DFT results

At the HSE06 level, SnMoS2Se2 (space group P-6m2) shows a computed energy band gap of 0.47 eV. At the HSE06 level, Cd7Se2Te5 (space group C2/m) shows a computed energy band gap of 0.00 eV. When Cd7Se2Te5 (alloy, F-43m) is measured, the band gap is 1.39 eV (film, 295 K, band-edge). At the PBEsol level, yttrium borate (space group No. 11) shows a computed energy band gap of 4.31 eV. At the PBEsol level, CsKAg2O4 (space group No. 5) (-1% (001) biaxial strain) shows a computed energy band gap of 1.27 eV. At the AK13 level, Be2Mg2Se3S (space group Cm) shows a computed energy band gap of 4.38 eV. According to BEEF-vdW, Ti2V2C3N (space group No. 65) has a computed energy band gap of 0.00 eV. According to HSE06, AgAl3P2Se2 (space group No. 115) has a computed energy band gap of 2.22 eV. According to DD-r2SCANH+SOC, barium metavanadate (space group No. 12) has a computed energy band gap of 5.89 eV. According to HSE06, Sc3NiCu2 (space group No. 123) has a computed energy band gap of 0.00 eV. According to HSE06, HgRhNiIn (space group No. 216) has a computed energy band gap of 0.00 eV. According to HSEsol, GaAl2N3 (space group No. 44) has a computed energy band gap of 4.45 eV. As measured, GaAl2N3 (alloy, P63mc) has a band gap of 4.87 eV (film, optical transmittance and reflectance). According to HSE06, Y3GeTe2 (space group No. 164) has a computed energy band gap of 0.00 eV. According to HLE17, Ca6SeSTe4 (space group C2/m) has a computed energy band gap of 2.16 eV. At the HSE06 level, TiGa2Al (space group I-4m2) (on the lattice of ZrGa2Al) shows a computed energy band gap of 0.00 eV. According to HSE06, V6AlZn (space group No. 200) has a computed energy band gap of 0.00 eV. At the r2SCAN+D3(BJ) level, 2H-niobium disulfide ([1-100]–[0001] shear strain: +4.5%) shows a computed energy band gap of 0.00 eV. In the lab, unstrained NbS2 (P63/mmc) shows a band gap of 0 eV (a metal, no gap). According to PBEsol+DMFT, Fe2Ni3Au (space group No. 123) (at the lattice parameters of Fe2Ni3Cu) has a computed energy band gap of 0.00 eV. According to B3LYP, MgCd4Se3Te2 (space group No. 160) has a computed energy band gap of 1.34 eV. According to HISS+SOC, GaBrI2 (space group No. 12) (pressurized to 1.5 GPa) has a computed energy band gap of 3.52 eV. According to r2SCAN, LiAg3 (space group Pm-3m) (on the lattice of PtAg3) has a computed energy band gap of 0.00 eV. According to HSE06+D3(BJ), In2Bi2Se5 (space group No. 164) (-1.5% (0001) biaxial strain) has a computed energy band gap of 0.00 eV. According to GW (G0W0@r2SCAN), SnGe2Se6 (space group C2/c) has a computed energy band gap of 2.34 eV. According to WC, Ga3BP4 (space group No. 160) has a computed energy band gap of 0.76 eV. According to WC, gallium nitride (+2% (11-20) biaxial strain) has a computed energy band gap of 1.52 eV. Experimentally, unstrained GaN (P63mc) has a band gap of 3.44 eV (direct).